We ran r2SCAN meta-GGA on MnPdCuGa in F-43m, #216 and found that its volume is 13.9 Å3/atom. When Lu3AlO6 in Cmc21, #36 is calculated with HSE06 hybrid DFT, the theoretical electronic band gap is 5.79 eV. We ran r2SCAN meta-GGA on LaRhPtSn2 in P4/nmm, #129 and found that its C_abs/V of a small sphere in water (400–700 nm) is 19 μm²/μm³ and its C_abs/V of a small sphere in water (700–1350 nm) is 6.4 μm²/μm³. When BaSrCa2Pt in P4/mmm, #123 is calculated with r2SCAN meta-GGA, the C_abs/V of a small sphere in water (400–700 nm) is 37 μm²/μm³ and the C_abs/V of a small sphere in water (700–1350 nm) is 8.6 μm²/μm³. We ran r2SCAN meta-GGA on Ga2AlN3 in Imm2 and found that its average partial charge on gallium by Bader partitioning is 1.63 e, its average partial charge on aluminum by Bader partitioning is 2.48 e and its average partial charge on nitrogen by Bader partitioning is -1.92 e. When LaAuO2 in Immm is calculated with r2SCAN meta-GGA, the second-order elastic constant C44 is 15.0 GPa, the second-order elastic constant C55 is 13.6 GPa and the second-order elastic constant C66 is 29.5 GPa. We ran r2SCAN meta-GGA on iron mononitride (FeN) in F-43m, #216 and found that its volume is 10.9 Å3/atom. Measurements on it find a volume of 9.99 Å³/atom (diffraction). When Sr2Ag5Zn2 in P4/mmm, #123 is calculated with r2SCAN meta-GGA, the electronic DOS at the Fermi energy is 0.37 per eV per atom. When Ca3SiN3F in C2/c, #15 is calculated with r2SCAN meta-GGA, the second-order elastic constant C44 is 58.4 GPa, the second-order elastic constant C55 is 68.2 GPa, the second-order elastic constant C66 is 45.8 GPa, the second-order elastic constant C15 is -12.0 GPa, the second-order elastic constant C25 is -0.7 GPa and the second-order elastic constant C35 is 0.1 GPa. We ran r2SCAN meta-GGA on BaPd3In2 in P6/mmm, #191 and found that its optical dielectric constant (real part, 633 nm) is -6.5 and its absorptive part ε2 of the complex permittivity for 633 nm light is 11. When La4Ir6O19 in I23 is calculated with r2SCAN meta-GGA, the ratio of bulk modulus to shear modulus is 2.17, the longitudinal elastic wave velocity (vl) is 4.97 km/s, the transverse sound velocity is 2.65 km/s, the average elastic wave velocity vm is 2.96 km/s, the ΘD is 377 K and the minimum phonon thermal conductivity is 1.0 W/(m·K). We ran r2SCAN meta-GGA on V5NiPd4 in P4/mmm, #123 and found that its average Bader volume per V atom is 10.7 Å³, its average Bader volume per Ni atom is 14.3 Å³ and its average Bader volume per Pd atom is 17.4 Å³. When NbRh5Pt6 in Immm, #71 is calculated with r2SCAN meta-GGA, the minimum Rh–Pt interatomic distance is 2.70 Å, the closest Rh–Rh contact distance is 2.70 Å, the minimum Nb–Rh interatomic distance is 2.71 Å and the closest Pt–Pt contact distance is 2.73 Å. When Rb3Ag2PuCl9 in C2/m, #12 is calculated with r2SCAN+rVV10, the energy above the hull (EAH) is 25 meV per atom, the E_coh is 3.46 eV per atom, the mass density is 3.96 g/cm3 and the DFT+SOC formation energy is -1.841 eV per atom. We ran r2SCAN+rVV10 on C5H6AgNO3 in P21/c, #14 and found that its minimum N–H interatomic distance is 1.02 Å, its minimum C–H interatomic distance is 1.09 Å, its minimum C–O interatomic distance is 1.24 Å and its minimum Ag–O interatomic distance is 2.18 Å. When Rb2MgSiS4 in Fddd is calculated with r2SCAN+rVV10, the rubidium 4p occupation number per atom is 6.0, the normalized first moment of the occupied Rb 4p projected density of states about the VBM is -10.47 eV, the silicon 3p occupation number per atom is 2.3, the sulfur 3p occupation number per atom is 5.0 and the normalized first moment of the occupied S 3p projected density of states about the VBM is -1.81 eV.